DFT results

Q: What does LDA give for BeZnSTe (R3m)?
A: The calculated E_g^dir is 1.006 eV.

Task: estimate the PBEsol result for LiGeNO (Pmmn).
Answer: formation enthalpy -1.11 eV/atom

Q: What does SCAN give for Sc2C (R-3m)?
A: The average DOS within approximately ±0.4 eV of the Fermi level is 0.625 states/eV per atom.

Task: estimate the PBEsol result for D03 Fe3Ga (Fm-3m).
Answer: average volume per atom 11.4 Å3/atom
Experimentally, Fe3Ga (Pm-3m) has a volume of 12.45 Å³/atom (diffraction).

Task: estimate the r2SCAN result for Sc3ZrO (Pm-3m).
Answer: ν_VRH 0.335, longitudinal sound velocity v_l (polycrystalline) 5.647 km/s, v_t (polycrystal) 2.814 km/s and Debye temperature from elastic constants 354.9 K

Q: What does PBEsol give for HfZrNiS4 (Cm)?
A: The bulk modulus B is 80 GPa.

Q: What does PET-MAD-S 1.6 (machine-learned potential) give for In2Ga3BP6 (Pmm2)?
A: The bulk modulus B is 83 GPa.

Q: What does mBEEF give for L12 Mn3Ge ((001)-plane biaxial strain: -1%)?
A: The total magnetic moment per atom is 1.77 μB/atom.
In experiments on unstrained Mn3Ge (D0_22, I4/mmm), the saturation moment per atom is 0.23 μB (298 K, composition Mn3.4Ge).

Task: estimate the r2SCAN result for MgYSc2O (P4/mmm).
Answer: average DOS within approximately ±0.2 eV of the Fermi level 0.567 states/eV per atom, isotropically averaged Drude plasma energy 2.934 eV, ħω_p,ab 2.874 eV, bare c-axis plasma frequency ω_p,c 3.051 eV, direction-averaged resistivity scaling figure of merit (ρ_0λ) 19.77 10⁻¹⁶ Ω m² and ab-plane ρ × λ 20.40 10⁻¹⁶ Ω m²

Q: What does HSE06 give for LiZn2ScSe4 (I-42m) (at 1 GPa)?
A: The calculated E_g^dir is 3.288 eV.

Task: estimate the r2SCAN result for KSnS3 (P-1) (-4.5% (001) biaxial strain, out-of-plane dimension fixed).
Answer: lowest zone-center optical phonon frequency (negative if imaginary) 66.69 cm^-1

Task: estimate the PBEsol+SOC result for Sc3Co2Pd (P4/mmm).
Answer: total magnetic moment per atom 0.15 μB/atom